DFT results

Experimentally, LiI (P63mc) has a = 4.514, c = 7.311 Å (film, X-ray diffraction). Calculations on hexagonal lithium iodide with GGA-PBE yield a unit-cell parameter a of 4.575 angstrom and a lattice parameter c of 7.414 angstrom.
With GGA-PBE, we obtain for a Pb atom occupying an In lattice site (site 1 of 3) in rhombohedral AlIn<sub>3</sub>N<sub>4</sub> (R3m, rhombohedral) (site fraction 1/12) a unit-cell parameter a of 3.464 angstrom, a lattice parameter c of 34.35 angstrom, a mean distance between the dopant and its 4 nearest neighbours of 2.229 angstrom and a relative change in volume per atom of 1.325 %.
Calculations on monoclinic Ga<sub>2</sub>In<sub>3</sub>P<sub>3</sub>Sb<sub>2</sub> (Cm, monoclinic) with GGA-PBE yield a unit-cell parameter a of 7.398 angstrom, a unit-cell parameter b of 4.292 angstrom, a lattice parameter c of 17.75 angstrom, a ρ of 4.878 g/cm³, a mean nearest-neighbour (NN) spacing of 2.558 angstrom and an average distance from Sb to its 4 nearest neighbors of 2.729 angstrom.
Experiment gives AlP (F-43m) a = 5.451 Å (sphalerite, 298 K) and a density of 2.4 g/cm³ (cubic, 300 K). With r²SCAN, we obtain for zincblende aluminum monophosphide a unit-cell parameter a of 5.472 angstrom, a ρ of 2.349 g/cm³, a mean nearest-neighbour (NN) spacing of 2.370 angstrom and a minimum distance between any two atoms of 2.370 angstrom.
In the lab, Ti2Sr3O7 (I4/mmm) shows a = 3.9, c = 20.38 Å (Ti2Sr3O7 type). With GGA-PBE, we obtain for Ruddlesden–Popper Ti<sub>2</sub>Sr<sub>3</sub>O<sub>7</sub> (I4/mmm, tetragonal) a unit-cell parameter a of 3.935 angstrom and a lattice parameter c of 20.47 angstrom.
Calculations on In substituting for Pt (site 3 of 3) in Pt4SSe7 (Pm) (1 in 8) with r2SCAN+rVV10 yield a unit-cell parameter a of 5.265 angstrom, a unit-cell parameter b of 7.479 angstrom, a lattice parameter c of 6.476 angstrom, a mean distance between the dopant and its 6 nearest neighbours of 2.688 angstrom and a relative change in volume per atom of 0.665 %.
Calculations on a P atom occupying a Si lattice site (next to 4 Si) in monoclinic GeSi<sub>3</sub> (P2/m, monoclinic) (site fraction 1/24) with GGA-PBEsol yield a unit-cell parameter a of 6.363 angstrom, a unit-cell parameter b of 3.881 angstrom, a lattice parameter c of 6.686 angstrom, a mean distance between the dopant and its 4 nearest neighbours of 2.344 angstrom and a relative change in volume per atom of -0.468 %.
With GGA-PBEsol, we obtain for Al5PAs4 (Cm) a unit-cell parameter a of 13.22 angstrom, a unit-cell parameter b of 3.988 angstrom, a lattice parameter c of 9.764 angstrom, a ρ of 3.451 g/cm³, a mean nearest-neighbour (NN) spacing of 2.425 angstrom and a conventional-cell β of 119.5 degrees.
With GGA-PBE, we obtain for a Ga atom occupying a B lattice site in tetragonal CoFeMo<sub>4</sub>B<sub>4</sub> (P4/m, tetragonal) (25% Ga doping) a unit-cell parameter a of 6.014 angstrom, a lattice parameter c of 3.190 angstrom, a mean distance between the dopant and the closest atom of 2.211 angstrom and a relative change in volume per atom of 10.53 %.
With GGA-PBE, we obtain for an Al atom occupying a Sn lattice site in tetragonal stannic sulfide (I4<sub>1</sub>/amd, tetragonal) (site fraction 1/8) a unit-cell parameter a of 7.382 angstrom, a lattice parameter c of 10.48 angstrom, a mean distance between the dopant and its 6 nearest neighbours of 2.464 angstrom and a relative change in volume per atom of -2.622 %.
With GGA-PBE, we obtain for rhombohedral ZnGeCSe (R3m, rhombohedral) a unit-cell parameter a of 3.526 angstrom and a lattice parameter c of 18.88 angstrom.
As measured, SnCuMg (F-43m) has a = 6.262 Å (MgAgAs type). With GGA-PBEsol, we obtain for half-Heusler SnCuMg a unit-cell parameter a of 6.155 angstrom.